* CaF2-type Al2Pt: DFT (LDA) formation energy from the elements -0.91 eV/atom; vs expt.: formation enthalpy -252 kJ/mol (quoted from the de Boer and Pretorius compilations)
* orthorhombic SnIn4Eu2Sr in Cmcm, no. 63: PBE+U formation energy from the elements -0.52 eV/atom
* hexagonal Ga6Mn6Hf in P6/mmm, no. 191: PET-OMat-S (machine-learned potential) formation energy from the elements -0.22 eV/atom
* cubic ZnLaSrSbO6 in F-43m, no. 216: DFT (r2SCAN) (remark: doubtful: it includes the strain energy of another functional's geometry) formation energy from the elements -2.50 eV/atom
* trigonal Cu5Ag2Co in P3m1, no. 156: WC formation energy from the elements 0.19 eV/atom
* antiperovskite InLa3O in Pm-3m, no. 221: DFT-PBEsol formation energy from the elements -1.50 eV/atom
* trigonal Hf2SSe3 in P-3m1, no. 164: DFT (LDA) (remark: doubtful: it includes the strain energy of another functional's geometry) formation energy from the elements -1.41 eV/atom
* monoclinic Li4SbNbO6 in C2, no. 5: DFT-PBE formation energy from the elements -2.06 eV/atom
* orthorhombic HfO2 in Pca21, no. 29: SCAN (remark: doubtful: it includes the strain energy of another functional's geometry) formation energy from the elements -3.90 eV/atom; vs expt.: HfO2 (phase not stated): formation enthalpy -273.6 kcal/mol (298.15 K, combustion calorimetry)
* monoclinic FeMnCu2O4 in C2/c, no. 15: PBE+U formation energy from the elements -1.30 eV/atom
* K4ZnCSe in R3m: PET-OMat-S (machine-learned potential) formation energy from the elements 0.00 eV/atom
* orthorhombic AlB7N8 in Cmm2, no. 35: PET-OMat-S+D3(BJ) (machine-learned potential) formation energy from the elements -1.17 eV/atom
* MnAs in Fm-3m: DFT-PBEsol formation energy from the elements 0.00 eV/atom; vs expt.: MnAs (P63/mmc): formation enthalpy -13.7 kcal/mol (298 K)
* monoclinic NbTa3Hf2C6 in Pm, no. 6: MACE-MPA-0 (machine-learned potential) formation energy from the elements -0.80 eV/atom
* tetragonal Al4PtCoNi2 in P4/mmm, no. 123: r²SCAN+rVV10 (remark: doubtful: it includes the strain energy of another functional's geometry) formation energy from the elements -0.72 eV/atom
* monoclinic MoW7 in C2/m, no. 12: DFT-PBE formation energy from the elements 0.00 eV/atom